DFT results

At the r²SCAN+D4 level, α-Fe2O3 shows a G_iso of 88.6 GPa, a Young's modulus (isotropic average) of 234 GPa, a Poisson's ratio of a randomly oriented polycrystal of 0.322, a second-order elastic constant C11 of 366 GPa, a second-order elastic constant C12 of 181 GPa and a second-order elastic constant C13 of 145 GPa. In the lab, it shows a shear modulus of 91 GPa (hematite, 298 K, isotropic average), a Young's modulus of 275 GPa (hematite), a Poisson's ratio of 0.308 (hematite, polycrystal, 298 K, ultrasonic interferometry) and a C11 of 355.9 GPa (single crystal, 298 K, ultrasonic). According to r²SCAN+D3, BaCuB2O5 [C2, No. 5] has a net magnetization of 0.11 μB/atom. According to MS2, NaYbS2 [R-3m, No. 166] has a formation energy from the elements of -1.80 eV/atom. At the r²SCAN+D4 level, MgO shows a maximum Gamma-point phonon wavenumber with the LO-TO correction of 724 cm-1 and an ωLO(Γ) of 724 cm-1. When it is measured, the zone-centre LO phonon is 718 cm⁻¹ (NaCl type). According to vdW-DF2, antifluorite Rb2S [Fm-3m] has a mean atomic volume of 41.1 A^3/atom. Experimentally, it has a volume of 37.31 Å³/atom (diffraction). According to r²SCAN+D4, Li [Im-3m] has a second-order elastic constant C33 of 14.3 GPa, a second-order elastic constant C44 of 11.1 GPa and a second-order elastic constant C66 of 11.1 GPa. Measurements on it find a C44 of 8.8 GPa (298 K, EBSD-coupled nanoindentation). At the DFT-PBEsol level, yttrium iron garnet (Y3Fe5O12) (remark: of the electrons alone, at long wavelengths) shows an optical index n of 3.29 and a birefringence δ of 0.000. Experiment gives it a refractive index of 2.22 (single crystal, at 1153 nm). According to DFT (LDA), 413 MAX phase AlTi4N3 (remark: without LO-TO splitting) has a maximum zone-center phonon frequency (no LO-TO splitting) of 639 cm-1. In the lab, AlTi4N3 (P63/mmc) shows a highest zone-centre phonon of 592 cm⁻¹ (300 K, Raman scattering). According to AM05, La3S4 [I-43d, No. 220] has a net magnetization of 0.00 μB/atom. According to revTPSS, K3B6O10Br [R3m, No. 160] has a formation energy from the elements of -2.35 eV/atom. At the DFT-PBEsol level, CaTa2O6 [Pnma, No. 62] shows a high-frequency dielectric constant of 5.00. At the vdW-DF2 level, rocksalt KI shows a formation energy from the elements of -1.63 eV/atom. In experiments on KI (Fm-3m), the formation enthalpy is -78.3 kcal/mol (NaCl type, 298 K). At the optB86b-vdW level, V2CAs [P63/mmc] shows a compressional wave velocity vp of 7.46 km/s, a shear sound velocity of 4.26 km/s and a Debye temperature θD of 615 K. Measurements on it find a Debye temperature of 444 K (211 MAX phase, calorimetric). At the rev-vdW-DF2 level, C14 TaMn2 shows a cell parameter a of 4.773 angstrom and a unit-cell parameter c of 7.863 angstrom. Experimentally, TaMn2 (P63/mmc) has a = 4.864, c = 7.943 Å (C14). At the DFT-PBEsol level, NaH3Se2O6 [P2_1/c, No. 14] shows a cell parameter a of 5.760 angstrom, a cell parameter along the b axis of 4.785 angstrom and a β angle of 117.96 deg. At the PET-OMATPES (a learned potential that was trained on r²SCAN), at its own relaxed structure and not DFT's level, α-KHF2 shows a formation energy from the elements of -2.46 eV/atom. As measured, it has a formation enthalpy of -221.72 kcal/mol (α, 298 K).